rhombohedral NaBiS2 (sodium bismuth sulfide) (R3m) by PET-OMat-S (machine-learned potential) -> bulk modulus 39 GPa
InAl5As4Sb2 (P3m1) by PET-OMAD-S (machine-learned potential) -> bulk modulus 58 GPa
Co3Ge2Te2 (R-3m) by MACE-MPA-0 (machine-learned potential) (remark: doubtful: it relaxed to a cell whose proportions differ from the given one's by over 8%) -> bulk modulus 71 GPa
orthorhombic Zr2TiPd2Si3 (Cmc2_1) by MACE-MPA-0 (machine-learned potential) -> bulk modulus 146 GPa
orthorhombic LaMg5Ga2 (Immm) by SevenNet-0 (machine-learned potential) -> bulk modulus 40 GPa
Mg2In2S3Te2 (P-3m1) by MACE-MPA-0+D3(BJ) (machine-learned potential) -> bulk modulus 34 GPa
monoclinic Cu2CdSiSSe3 (Cm) by r²SCAN -> bulk modulus 70 GPa
monoclinic C5H8Cl8V2O5 (P2_1/c) by rVV10 -> bulk modulus 13 GPa
tetragonal RhCu (I4_1/amd) by MACE-MPA-0 (machine-learned potential) -> bulk modulus 174 GPa
tetragonal HfGeO4 (hafnium germanate) (I4_1/amd) by r²SCAN -> bulk modulus 222 GPa [observed: HfGeO4 (I41/a): bulk modulus 242 GPa (high-pressure angle-dispersive powder X-ray diffraction)]
monoclinic Ag9Cu3Sn4 (Pm) by SevenNet-0 (machine-learned potential) -> bulk modulus 80 GPa
monoclinic Mg4HgS2Te3 (Cm) by MACE-MPA-0 (machine-learned potential) -> bulk modulus 39 GPa